Simulation summary

Within GGA-PBEsol, rutile stannic oxide (under +3.6% shear between [001] and [100]) (remark: without LO-TO splitting) is found to have an ω_max(Γ) of 733 cm⁻¹. Experimentally, unstrained SnO2 (rutile, P42/mnm) has a highest zone-centre phonon of 776 cm⁻¹ (single crystal, B2g, Raman).
Within GW (G0W0@PBE), cubic lead titanium oxide is found to have a calculated lowest direct bandgap of 3.065 eV.
Within r²SCAN, TaW3N4 (space group Amm2) (+1% biaxial strain in the (001) plane) is found to have a calculated energy gap of 0.0 eV.
Within r²SCAN+rVV10, CaCu5-type lanthanum pentanickel is found to have a net magnetization of 0.3 Bohr magnetons per atom.
zincblende gallium(III) phosphide was studied in GGA-PBE, where its cell volume per atom equals 21 Å3/atom. Measurements on GaP (F-43m) find a volume of 20.24 Å³/atom (diffraction).
TiGeO4 (space group Cmmm) was studied in r²SCAN+D3(BJ), where its ΔEf equals -2.6 eV/atom.
LuGaYN3 (space group Imm2) (at 3 gigapascals) was studied in HSE06@PBE, where its calculated energy gap equals 2.3 eV.
MgHgBi (space group F-43m) was studied in r²SCAN+D3(BJ), where its cell volume per atom equals 28 Å3/atom.
Within GGA-PBEsol, w-aluminum nitride ((0001) plane strained biaxially by +1%) is found to have a lowest Γ-point phonon frequency excluding acoustic modes (imaginary reported as negative) of 239.5 cm⁻¹ and a mean electronic dielectric constant ε∞ of 4.589. Experiment gives unstrained AlN (P63mc) an electronic permittivity of 4.6.
hexagonal diamond tin was studied in revPBE (remark: doubtful), where its DOS near EF (about ±0.2 eV) equals 0.041 states/eV per atom.
Within LDA (VWN), WPtSe4 (space group P2/m) is found to have a DOS near EF (about ±0.2 eV) of 0.560 states/eV per atom.
Within WC, Ge3Sn (space group R3m) is found to have a DOS near EF (about ±0.2 eV) of 0.088 states/eV per atom.
HfVN2 (space group Imm2) (constrained to the NbVN2 lattice) was studied in GGA-PBEsol, where its avg. NN distance rNN equals 2.089 Å and its mean Hf-site bond distance (CN = 6) equals 2.152 Å.
Within GGA-PBEsol, InGaPSb (space group Pmn21) (remark: doubtful) is found to have a DOS near EF (about ±0.2 eV) of 0.042 states/eV per atom.
Within GGA-PBE, ScYAlN3 (space group P3m1) is found to have a Debye temperature from elastic constants of 694.8 K.
InGaSb2 (space group P3m1) (at 4.5 gigapascals) was studied in PET-OMAD-S (machine-learned potential), where its cell volume per atom equals 29 Å3/atom.